{"compound": "HgCd5Se3Te3", "space_group": "Cm, #8", "system": "(010) face, thickness t = 13.4 Å", "method": "r²SCAN", "E_vac − E_CBM [eV]": 4.3}
{"compound": "In5Sb4Bi", "space_group": "Imm2", "system": "(100) surface, 7.0 Å film", "method": "AM05", "E_vac − E_CBM [eV]": 4.2}
{"compound": "lead(II) oxide", "space_group": "Pmn2_1, #31", "system": "2D sheet, N = 2 layers", "method": "vdW-DF2", "E_vac − E_CBM [eV]": 2.6}
{"compound": "GeTiO3", "space_group": "R-3, #148", "system": "2D sheet, 1-layer", "method": "DFT-LDA", "E_vac − E_CBM [eV]": 4.2}
{"compound": "AgP2BiSe6", "space_group": "R-3", "system": "sheet, 1 layer", "method": "PBE+D3(BJ)", "remark": "doubtful", "E_vac − E_CBM [eV]": 4.2}
{"compound": "InGa2Sb3", "space_group": "Imm2", "system": "(010) surface, 20.2 Å film", "method": "PBE+D3(BJ)", "E_vac − E_CBM [eV]": 4.2}
{"compound": "PNbS4", "space_group": "I-4", "system": "(100) surface, 11.3 Å film", "method": "GGA-PBE", "remark": "doubtful: the cells may differ in a second way, such as a distortion that only some of them made, so their differences needn't come from the stated change", "E_vac − E_CBM [eV]": 5.4}
{"compound": "magnesium metasilicate", "space_group": "C2/m, #12", "system": "(001) face, thickness t = 16.5 Å", "method": "DFT-LDA", "E_vac − E_CBM [eV]": 3.6}
{"compound": "wurtzite gallium phosphide", "system": "(11-20) face, thickness t = 5.8 Å", "method": "revPBE", "E_vac − E_CBM [eV]": 4.4, "measured": "GaP (F-43m): electron affinity 3.8 eV"}
{"compound": "TiSi3C4", "space_group": "P3m1, #156", "system": "(11-20) face, thickness t = 7.8 Å", "method": "r²SCAN+rVV10", "E_vac − E_CBM [eV]": 3.9}
{"compound": "2H-lead iodide", "system": "2D sheet, N = 2 layers", "method": "DFT-LDA", "E_vac − E_CBM [eV]": 4.3}
{"compound": "ordered In0.5Ga0.5Se", "space_group": "P-3m1, #164", "system": "2D sheet, 1-layer", "method": "DFT-LDA", "remark": "doubtful", "E_vac − E_CBM [eV]": 4.8}
{"compound": "In3AsSb2", "space_group": "I-4m2, #119", "system": "(100) face, thickness t = 6.9 Å", "method": "GGA-PBE", "E_vac − E_CBM [eV]": 4.3}
{"compound": "alpha-Sn", "space_group": "Fd-3m", "system": "(001) surface, 9.8 Å film, hydrogen-capped", "method": "GGA-PBEsol", "E_vac − E_CBM [eV]": 4.2}
{"compound": "Y3AlO6", "space_group": "Cm", "system": "(010) surface, 6.9 Å film", "method": "GGA-PBEsol", "E_vac − E_CBM [eV]": 1.8}
{"compound": "indium(I) chloride", "system": "film, in (001) orientation,, film thickness ~9 Å", "method": "DFT-LDA", "E_vac − E_CBM [eV]": 3.7}